DFT results

Calculations on WCo4Al (P-3m1) with DFT (PBEsol) yield a formation energy of -0.12 eV per atom.
With r²SCAN+SOC, we obtain for a substitutional barium impurity at the strontium site (Ba_Sr) (site 1 of 3) in Sr₇Au₃ (P6₃mc, #186) (3.57% Ba) a density of states within about 0.4 eV of the Fermi level of 0.793 states/eV per atom.
With DFT (r2SCAN), we obtain for Y₅Pd₄In (P4/mmm, #123) a volume of 22.4 Å³ per atom.
Calculations on S substituting for O (site 3 of 6) in CdSn3Zn2O6 (Pm) (1 in 12) with optB88-vdW yield a calculated widest gap near the Fermi level of 0.380 eV and a calculated gap between filled and empty levels of 0.380 eV.
With DFT (r2SCAN), we obtain for a (100) slab of Ti₃AuAl₂ (Cmmm, #65) (5.8 Å film) a calculated band gap of 0.00 eV.
In experiments on Mn3GeC (I4/mcm), the volume is 11.68 Å³/atom (diffraction). With DFT (r2SCAN), we obtain for Mn₃GeC (I4/mcm, #140) (remark: doubtful) a volume of 11.8 Å³ per atom.
With GFN1-xTB (tight binding), we obtain for a neutral niobium vacancy defect (Vac_Nb) in lacunar spinel Nb₄GaS₈ (26-atom cell) a density of states within about 0.4 eV of the Fermi level of 0.809 states/eV per atom.
Calculations on the (010) surface of Be2ZnSe3 (Cc) (5.6 Å film) with optB86b-vdW yield an electron affinity of 3.85 eV.
With r²SCAN+rVV10, we obtain for Au5Cu7 (C2/m) a density of states within about 0.4 eV of the Fermi level of 0.274 states/eV per atom.
With DFT (PBEsol), we obtain for Rb2GeClIBr2 (Immm) (remark: doubtful: the cell and its end members may not have kept one structure) an energy of mixing from Rb2GeClBr3 and Rb2GeClI3 in the Immm structure of 26.11 meV/atom.
Calculations on Au2AgSn4 (R-3m) with DFT (PBEsol) yield a density of states within about 0.4 eV of the Fermi level of 0.397 states/eV per atom.
Calculations on KClF₂ (R-3m, #166) with DFT (r2SCAN) (remark: doubtful) yield a hole mass (harmonic mean over directions) of 3.376 m_e.
Calculations on a (101) slab of Rb₂TcCl₂Br₄ (I4/mmm, #139) (17.5 Å film) with SevenNet-l3i5 (machine-learned potential) yield a surface energy of 0.04 J/m².
Calculations on neutral interstitial hydrogen (Hᵢ) in Sn₃PS₄F₃ (R3, #146) (33-atom cell, from the pure elements) with MACE-MPA-0 (machine-learned potential) yield a formation energy of 0.12 eV.
Calculations on a (100) slab of U₂Co₂Sn (P4/mbm, #127) (3.6 Å film) with PBEsol+SOC yield a density of states within about 0.2 eV of the Fermi level of 2.307 states/eV per atom, a largest spin moment on one atom of 1.901 μB and a largest orbital moment on one atom, in size of 2.220 μB.
With PET-OMat-S (machine-learned potential), we obtain for a substitutional selenium impurity at the copper site (Se_Cu) in stannite-type Cu₂CdSiTe₄ (1 in 8) a substitution energy of 1.47 eV.
Calculations on Cu substituting for Ta in double perovskite Sr2AlTaO6 (Fm-3m) (14.3% Cu) with HISS yield a calculated widest gap near the Fermi level of 4.055 eV and a calculated gap between filled and empty levels of 2.153 eV.
Calculations on Zr₅Mo (P4/mmm, #123) with DFT (r2SCAN) yield a volume of 21.8 Å³ per atom.
With DFT (PBEsol), we obtain for a substitutional chlorine impurity at the oxygen site (Cl_O) (site 2 of 4) in VP₂O₇ (P1, #1) (1 in 28) (remark: doubtful: it relaxed to a cell whose proportions differ from the given one's by over 8%) a net spin moment of the cell of 5 μB and a largest spin moment on one atom of 1.216 μB.
With DFT (r2SCAN), we obtain for the (010) surface of MgZn3S4 (Cm) (3.8 Å film) an electron affinity of 2.89 eV.
Calculations on the (100) surface of SrPt2GaAl (I-4m2) (6.3 Å film) with hybrid DFT (HSE06) yield a work function of 3.61 eV.
With rev-vdW-DF2, we obtain for a two-dimensional (2D) nanosheet of PdGeS₃ (Cmc2₁, #36) (2 layers) an electron affinity of 4.99 eV.
With DFT (r2SCAN), we obtain for a substitutional fluorine impurity at the nitrogen site (F_N) in Ti₄N (Pm-3m, #221) (25% F) a density of states within about 0.4 eV of the Fermi level of 0.850 states/eV per atom.
With DFT (r2SCAN), we obtain for a (10-10) slab of La₃Pt₂In₃ (P-62m, #189) (20.2 Å film) (remark: doubtful) a density of states within about 0.2 eV of the Fermi level of 0.649 states/eV per atom.
Calculations on a (11-20) slab of SrBi₂O₆ (P-31m, #162) (11.2 Å film) with optB88-vdW yield an electron affinity of 6.43 eV.
With MVS, we obtain for Bi₃AsTe₃ (P2₁/m, #11) an electron effective mass of 0.37 electron masses.
With DFT (r2SCAN), we obtain for LiSrAs (Pnma, #62) a bulk modulus of 42 GPa.
Calculations on Sb₂Se₅ (C2/m, #12) with DFT (LDA) yield a formation energy of -0.07 eV per atom.
With DD-r²SCANH, we obtain for a substitutional cadmium impurity at the mercury site (Cd_Hg) (site 2 of 2) in Hg₂Mo₂O₇ (P-1, #2) (1 in 8) a calculated widest gap near the Fermi level of 3.539 eV and a calculated gap between filled and empty levels of 3.539 eV.
With PET-OMat-S (machine-learned potential), we obtain for Zr₄Co₄AlGa (C2/m, #12) a transverse speed of sound in a polycrystal of 2.412 km/s and an elastic Debye temperature of 320.8 K.
Calculations on In₄Ga₄Te₇I (P1, #1) (middle pair) with PET-OMAD-S (machine-learned potential) yield an interaction energy of the pair (negative for attraction) of 0.218 eV.
With DFT (r2SCAN), we obtain for a neutral B vacancy (site 3 of 4) in B3P2As (Pmm2) (24-atom cell) a mean outward shift of the defect site's first shell of neighbours of 0.041 Å and a largest shift of a host atom of 0.072 Å.